tetragonal CoFePt₂ (I4̄m2, #119)
functional: DFT-PBEsol
density of states within about 0.2 eV of the Fermi level: 0.920 states/eV per atom
mean Fermi velocity: 2.813 10⁵ m/s
spin polarisation near the Fermi level: -54.57 %
largest spin moment on one atom: 2.918 μB

Sc3CoBC3 (Cm), +0.75% uniaxial strain along [100]
functional: DFT (LDA)
density of states within about 0.2 eV of the Fermi level: 0.441 states/eV per atom
energy relative to the unstrained cell: 0.429 meV/atom
uniaxial stress, positive in tension: 2.136 GPa

monoclinic CoRu₃Si₄ (Pm, #6), constrained to the CoNi₃Si₄ lattice
functional: DFT (LDA)
density of states within about 0.2 eV of the Fermi level: 0.649 states/eV per atom

rhombohedral CaO₆Ru₂Zr (R32, #155)
functional: DFT-r2SCAN
density of states within about 0.2 eV of the Fermi level: 0.384 states/eV per atom
spin polarisation near the Fermi level: -98.79 %
largest spin moment on one atom: 0.780 μB

orthorhombic ordered Sn₀.₅Si₁.₅GeC (Pmm2, #25), +0.75% [010] uniaxial strain
functional: DFT (LDA)
density of states within about 0.2 eV of the Fermi level: 0.227 states/eV per atom

AuSbPBr (P3m1), at 0.5 GPa
functional: DFT (LDA)
density of states within about 0.2 eV of the Fermi level: 0.381 states/eV per atom

rhombohedral ordered Ge₀.₅Sn₀.₅MoTe₃ (R3, #146), -0.5% equibiaxial strain in (0001)
functional: DFT (LDA)
density of states within about 0.2 eV of the Fermi level: 1.309 states/eV per atom
largest spin moment on one atom: 0.000 μB

Au2AgSn (Amm2)
functional: PW91
density of states within about 0.2 eV of the Fermi level: 0.288 states/eV per atom

S₂Te₂VW, 2D sheet, biaxially strained in plane by -1.5%
functional: DFT-PBEsol
density of states within about 0.2 eV of the Fermi level: 0.648 states/eV per atom
spin polarisation near the Fermi level: -27.19 %
largest spin moment on one atom: 0.309 μB
energy relative to the unstrained cell: 6.095 meV/atom
mean in-plane stress, positive in tension: -1.990 N/m

monoclinic CGeSi₄Sn₂ (Cm, #8), -0.75% equibiaxial strain in (001)
functional: revPBE+D3(BJ)
density of states within about 0.2 eV of the Fermi level: 0.104 states/eV per atom

rhombohedral CrO₃Ti (R32, #155)
functional: DFT-PBE
remark: doubtful
density of states within about 0.2 eV of the Fermi level: 0.284 states/eV per atom
spin polarisation near the Fermi level: -84.25 %

hexagonal ordered Si₀.₅Ge₀.₅ (P6₃/mmc, #194)
functional: WC
density of states within about 0.2 eV of the Fermi level: 0.365 states/eV per atom
mean Fermi velocity: 11.18 10⁵ m/s
energy relative to the P3m1 structure: 265.4 meV/atom

gamma′-Co₃Ta, +1.5% equibiaxial strain in (110), other strain components zero
functional: r²SCAN+rVV10
density of states within about 0.2 eV of the Fermi level: 0.731 states/eV per atom
mean Fermi velocity: 2.920 10⁵ m/s

LiYZn4Ge4 (P4mm)
functional: optB88-vdW
density of states within about 0.2 eV of the Fermi level: 0.210 states/eV per atom

rhombohedral ordered Hf₀.₂Zr₀.₄Ti₀.₄N (R3m, #160), +0.8% equibiaxial strain in (0001)
functional: DFT-r2SCAN
density of states within about 0.2 eV of the Fermi level: 0.357 states/eV per atom
energy relative to the unstrained cell: 2.160 meV/atom
mean in-plane stress, positive in tension: 3.860 GPa

cubic CrSe (Fm3̄m, #225), pressurized to 3 GPa
functional: DFT-PBE
density of states within about 0.2 eV of the Fermi level: 0.498 states/eV per atom
mean Fermi velocity: 6.574 10⁵ m/s
spin polarisation near the Fermi level: 58.12 %
largest spin moment on one atom: 3.546 μB
measured: CrSe (P63/mmc) at ambient pressure: ordered moment = 2.9 μB (powder, for Cr, in the basal plane, neutron diffraction)